Calculated properties

According to r2SCAN, Ba2CoZnO2S2 (space group P3m1, #156) (ε_biax = +1.2% in the (0001) plane) has a cell volume per atom of 21.4 Å^3/atom.

According to r2SCAN, Ga4B4As6BiSb (space group Pm) has a cell volume per atom of 19.6 Å^3/atom.

According to HSE06, NbWMn4 (space group P-3m1) (+3% biaxial strain in the (0001) plane) has a cell volume per atom of 12.7 Å^3/atom.

At the PET-OMat-S (machine-learned potential) level, Ba3SrNi4O8 (space group Imm2, #44) (under uniaxial strain of -1% in the [001] direction) shows a cell volume per atom of 15.8 Å^3/atom.

At the rev-vdW-DF2 level, tin telluride (space group Pnma, #62) (under uniaxial strain of +1% in the [010] direction) shows a cell volume per atom of 32.2 Å^3/atom. When unstrained SnTe (Fm-3m) is measured, the volume is 31.45 Å³/atom (diffraction).

At the rVV10 level, C4H6N4O3Se2 (space group P-1, #2) (at 2 GPa) shows a cell volume per atom of 10.3 Å^3/atom.

At the HISS level, AgAl4 (space group R-3m) (-3.6% uniaxial strain along [1-100]) shows a cell volume per atom of 16.1 Å^3/atom.

At the r2SCAN level, Cs2InF5 (space group P4/mmm, #123) (ε_biax = -0.75% in the (001) plane) shows a cell volume per atom of 23.2 Å^3/atom.

According to SOGGA, Hg2Cd3Te5 (space group R3m) has a cell volume per atom of 34.0 Å^3/atom.

According to B3PW91, zinc polonide (space group P63mc, #186) has a cell volume per atom of 32.1 Å^3/atom. Experiment gives ZnPo (F-43m) a volume of 31.39 Å³/atom (diffraction).

According to LDA, NbInF3 (space group Pm-3m, #221) (remark: doubtful: a missing or small moment may come from starting with too little spin, or none) has a cell volume per atom of 14.8 Å^3/atom.

According to PBEsol, SrNiGa6 (space group P4/mmm, #123) has a cell volume per atom of 18.0 Å^3/atom.

At the r2SCAN level, Li2MnSiSe4 (space group I-42m, #121) shows a cell volume per atom of 23.1 Å^3/atom.

At the rev-vdW-DF2 level, TaPtS4 (space group P2/m, #10) shows a cell volume per atom of 19.7 Å^3/atom.

At the PBEsol level, CoReS4 (space group Cmmm) shows a cell volume per atom of 16.2 Å^3/atom.

At the r2SCAN level, Zr4NiPt3Ge4 (space group Pm, #6) (under uniaxial strain of +1.5% in the [010] direction) shows a cell volume per atom of 16.8 Å^3/atom.

According to GFN1-xTB (tight binding), Pt7Ge (space group Fm-3m, #225) has a cell volume per atom of 16.4 Å^3/atom.

At the r2SCAN+D3(BJ) level, BaIn2O4 (space group R-3m, #166) shows a cell volume per atom of 17.1 Å^3/atom. Experimentally, BaIn2O4 (P21/c) has a volume of 14.68 Å³/atom (diffraction).

At the r2SCAN level, GeBi2Se2Te2 (space group R-3m, #166) shows a cell volume per atom of 28.7 Å^3/atom.

At the PBEsol level, In2Al2NAs3 (space group Pmm2, #25) (under uniaxial strain of -2% in the [001] direction) shows a cell volume per atom of 21.4 Å^3/atom.

At the r2SCAN level, HfZr4Zn (space group P4/mmm, #123) (ε_biax = +1.5% in the (100) plane) shows a cell volume per atom of 22.0 Å^3/atom.

According to r2SCAN, cubic barium titanate (at 12 GPa) has a cell volume per atom of 12.1 Å^3/atom. Measurements on BaTiO3 (Pm-3m) at ambient pressure find a volume of 12.89 Å³/atom (diffraction).

At the PBEsol level, Sn9Si7 (space group P3m1, #156) (at 2 GPa) shows a cell volume per atom of 26.7 Å^3/atom.

At the optB88-vdW level, RuAl2 (space group Pnma) shows a cell volume per atom of 14.3 Å^3/atom.